Calculated properties

Within GGA-PBEsol, Cl incorporated on the O sublattice (ClO) (site 1 of 2) in Mg2 Nb1 O6 Sc1 (space group R3) (1 out of 24) is found to have a calculated largest energy gap near the Fermi level of 3.509 eV and a calculated energy gap between occupied and unoccupied states of 0.103 eV.

A neutral native P interstitial (Pᵢ) in Al7 P6 Sb1 (space group R3) (cell size N_atoms = 56) was studied in HSE06 hybrid DFT, where its calculated largest energy gap near the Fermi level equals 0.828 eV and its calculated energy gap between occupied and unoccupied states equals 0.000 eV.

Cu incorporated on the Zn sublattice (CuZn) in Cd2 Mg1 O5 Zn2 (space group I-4m2) (1 out of 10) was studied in DD-RSH-CAM, where its calculated largest energy gap near the Fermi level equals 3.041 eV, its calculated energy gap between occupied and unoccupied states equals 3.041 eV, its cell spin magnetic moment equals 1 Bohr magnetons and its largest local magnetic moment (spin contribution) equals 0.906 Bohr magnetons.

Within r2SCAN+D3(BJ), the neutral H interstitial (Hᵢ) in Ag1 F6 K1 Ru1 (space group P312) (cell size N_atoms = 27) is found to have a calculated largest energy gap near the Fermi level of 1.097 eV and a calculated energy gap between occupied and unoccupied states of 0.037 eV.

chalcopyrite magnesium silicon diphosphide (space group I-42d) was studied in r2SCANh, where its calculated largest energy gap near the Fermi level equals 2.088 eV and its calculated energy gap between occupied and unoccupied states equals 2.088 eV. Measurements on it find a band gap of 2.2 eV.

Within HSE06 hybrid DFT, terlinguaite (Hg₂OCl) is found to have a calculated largest energy gap near the Fermi level of 2.748 eV and a calculated energy gap between occupied and unoccupied states of 2.748 eV.

Within DFT-LDA, K substituting for Rb in RbMgCrF6 (space group P312) (25% K) is found to have a calculated largest energy gap near the Fermi level of 2.143 eV and a calculated energy gap between occupied and unoccupied states of 2.143 eV.

C substituting for Ge in ilmenite-type MgGeO3 (space group R-3) (1 in 8) was studied in HSE06 hybrid DFT, where its calculated largest energy gap near the Fermi level equals 5.013 eV and its calculated energy gap between occupied and unoccupied states equals 5.013 eV. As measured, undoped MgGeO3 (Pbca) has an optical gap of 5.68 eV (polycrystal, 295 K, diffuse reflectance).

Within r2SCAN meta-GGA, Bi incorporated on the Te sublattice (Bi_Te) in Ag3 Te4 V1 (space group P-43m) (12.5% Bi doping) is found to have a calculated largest energy gap near the Fermi level of 0.376 eV and a calculated energy gap between occupied and unoccupied states of 0.000 eV.

Within GGA-PBEsol, Bi incorporated on the Sn sublattice (BiSn) in F5 Ga1 Sn1 (space group C2/c) (1 out of 4) is found to have a calculated largest energy gap near the Fermi level of 1.935 eV and a calculated energy gap between occupied and unoccupied states of 0.451 eV.

La incorporated on the Ba sublattice (La_Ba) (10-fold site) in Ba2 O9 V3 (space group P2₁) (1 out of 4) was studied in GGA-PBEsol, where its calculated largest energy gap near the Fermi level equals 2.123 eV.

Within HSE06 hybrid DFT, Gd incorporated on the Zr sublattice (GdZr) in Ruddlesden-Popper Ba₂ZrO₄ (space group I4/mmm) (1 out of 5) is found to have a calculated largest energy gap near the Fermi level of 3.617 eV, a calculated energy gap between occupied and unoccupied states of 1.206 eV, a cell spin magnetic moment of 6 Bohr magnetons and a largest local magnetic moment (spin contribution) of 6.742 Bohr magnetons.

Within r2SCANh, As incorporated on the Sb sublattice (AsSb) in double perovskite Ca₂ScSbO₆ (1 out of 4) is found to have a calculated largest energy gap near the Fermi level of 5.169 eV and a calculated energy gap between occupied and unoccupied states of 5.169 eV.

Within BEEF-vdW, Ga3AlAs4 (space group P3m1) is found to have a calculated largest energy gap near the Fermi level of 0.647 eV and a calculated energy gap between occupied and unoccupied states of 0.647 eV. Measurements on Ga0.75Al0.25As (alloy, F-43m) find a band gap of 1.81 eV (film, 300 K, direct, reflectivity).

O substituting for P (next to 4 Al) in InAl4P5 (space group I-4) (1 in 15) was studied in PBE0 (remark: doubtful: the moment doesn't fit the electron count, so bands are partly filled on this k-mesh), where its calculated largest energy gap near the Fermi level equals 1.777 eV, its calculated energy gap between occupied and unoccupied states equals 0.000 eV, its cell spin magnetic moment equals 0.750 Bohr magnetons and its largest local magnetic moment (spin contribution) equals 0.024 Bohr magnetons.

Within HSE06 hybrid DFT, Pt incorporated on the Ge sublattice (PtGe) (site 2 of 3) in wollastonite-type calcium metagermanate (1 out of 6) is found to have a calculated largest energy gap near the Fermi level of 1.968 eV, a calculated energy gap between occupied and unoccupied states of 1.915 eV, a cell spin magnetic moment of 2 Bohr magnetons and a largest local magnetic moment (spin contribution) of 0.730 Bohr magnetons.

Within TM, Cr2 Ni1 O6 Ti1 (space group R3) is found to have a calculated largest energy gap near the Fermi level of 1.357 eV and a calculated energy gap between occupied and unoccupied states of 1.357 eV.

Ge8 Si7 Sn1 (space group Pmm2) was studied in BLYP, where its calculated largest energy gap near the Fermi level equals 0.424 eV and its calculated energy gap between occupied and unoccupied states equals 0.424 eV.

Within SCAN+rVV10, Al2 As1 In2 Sb3 (space group P-4m2) is found to have a calculated largest energy gap near the Fermi level of 0.269 eV and a calculated energy gap between occupied and unoccupied states of 0.269 eV.

Within DFT-LDA, neutral antisite Te on the Se sublattice (TeSe) in Ag2 Se1 Sr1 Te1 (space group P3m1) (cell size N_atoms = 30) is found to have a calculated largest energy gap near the Fermi level of 0.350 eV and a calculated energy gap between occupied and unoccupied states of 0.350 eV.

Cr substituting for Cu in CuCNS (space group P63mc) (1 in 8) was studied in HSE06 hybrid DFT, where its calculated largest energy gap near the Fermi level equals 2.566 eV, its calculated energy gap between occupied and unoccupied states equals 2.566 eV, its cell spin magnetic moment equals 5 Bohr magnetons and its largest local magnetic moment (spin contribution) equals 4.062 Bohr magnetons. Experiment gives undoped CuCNS (P63mc) a band gap of 3.6 eV.

Within HSE06 hybrid DFT, Cu incorporated on the Hg sublattice (CuHg) in Cd3 Hg1 S3 Se1 (space group Cm) (1 out of 4) (remark: doubtful: a hybrid seldom loses a moment, so this one has probably kept a false state from its start) is found to have a calculated largest energy gap near the Fermi level of 1.351 eV, a calculated energy gap between occupied and unoccupied states of 0.000 eV, a cell spin magnetic moment of 0.000 Bohr magnetons and a largest local magnetic moment (spin contribution) of 0.000 Bohr magnetons.

In incorporated on the Si sublattice (InSi) in dimagnesium silicate (space group P-3m1) (12.5% In doping) was studied in HSE06 hybrid DFT, where its calculated largest energy gap near the Fermi level equals 3.797 eV, its calculated energy gap between occupied and unoccupied states equals 2.092 eV, its cell spin magnetic moment equals 1 Bohr magnetons and its largest local magnetic moment (spin contribution) equals 0.844 Bohr magnetons. In the lab, undoped Mg2SiO4 (forsterite, Pnma) shows an optical gap of 7.5 eV (single crystal, onset of absorption, possibly excitonic, band gap may be higher, optical transmission).

Within DFT-LDA, Be incorporated on the Pb sublattice (BePb) in clausthalite (lead monoselenide) (1 out of 16) is found to have a calculated largest energy gap near the Fermi level of 0.259 eV and a calculated energy gap between occupied and unoccupied states of 0.259 eV. In the lab, undoped PbSe (NaCl type, Fm-3m) shows a band gap of 0.26 eV (at L).